Calculated properties

- TiHfSrSnO6 (space group Pmm2, No. 25): PW91 volume 14 Å³/atom
- quartz (silica) (space group P3221, No. 154), -1.2% isotropic strain within the (10-10) plane: PET-MAD-S 1.6 (machine-learned potential) volume 12 Å³/atom [lab value: unstrained SiO2 (P3121): volume = 12.62 Å³/atom (diffraction)]
- ZrRuCo5Ge6 (space group Cmm2): MACE-MPA-0 (machine-learned potential) volume 14 Å³/atom
- cubic STO (space group Pm-3m, No. 221): optB86b-vdW volume 12 Å³/atom [lab value: volume = 11.85 Å³/atom (diffraction)]
- IrRu3O8 (space group Cmmm, No. 65), +1% isotropic strain within the (010) plane: GFN1-xTB (tight binding) volume 11 Å³/atom
- ordered Mo0.5W0.5N (space group P-6m2, No. 187): PET-OMat-S (machine-learned potential) volume 10 Å³/atom
- SnGeSi12 (space group R3m, No. 160): AM05 volume 21 Å³/atom
- Sn2GePb7 (space group Imm2, No. 44): DFT-LDA volume 35 Å³/atom
- Al3P2As (space group P3m1, No. 156), -1.2% isotropic strain within the (0001) plane: GGA-PBEsol volume 21 Å³/atom
- Pb2ScPSe6 (space group Fm-3m, No. 225): GGA-PBEsol volume 24 Å³/atom
- CuZrSi2 (space group P4/nmm, No. 129), -3% isotropic strain within the (001) plane: r²SCAN volume 15 Å³/atom
- ordered Ta0.5Nb0.5N (space group C2/m, No. 12), +1.5% isotropic strain within the (001) plane: GGA-PBEsol volume 11 Å³/atom